{"compound": "KGa6", "space_group": "Pm-3m, #221", "method": "DFT-PBEsol", "volume [Å³/atom]": 31}
{"compound": "CO2", "space_group": "P42/mnm", "system": "started as P41212", "method": "SCAN+rVV10", "volume [Å³/atom]": 13, "lab value": "CO2 (Pa-3): volume 14.82 Å³/atom (150 K, diffraction)"}
{"compound": "gamma-Li3PO4", "method": "PET-OMAD-S (machine-learned potential)", "volume [Å³/atom]": 10, "lab value": "volume 9.93 Å³/atom (diffraction)"}
{"compound": "FeCoPtAu5", "space_group": "Pmm2, #25", "method": "DFT-PBEsol", "volume [Å³/atom]": 15}
{"compound": "Ta2NiAs", "space_group": "P2_1/m, #11", "method": "DFT-PBEsol", "volume [Å³/atom]": 15}
{"compound": "SnGe8Si3", "space_group": "P3m1", "method": "PET-MAD-S 1.6 (machine-learned potential)", "volume [Å³/atom]": 23}
{"compound": "Cd3HgSe4", "space_group": "Pm", "method": "Stillinger-Weber (force field)", "volume [Å³/atom]": 28}
{"compound": "TaMoCo5Pt", "space_group": "Amm2, #38", "method": "EAM (force field)", "remark": "doubtful: it relaxed to a cell whose proportions differ from the given one's by over 8%", "volume [Å³/atom]": 13}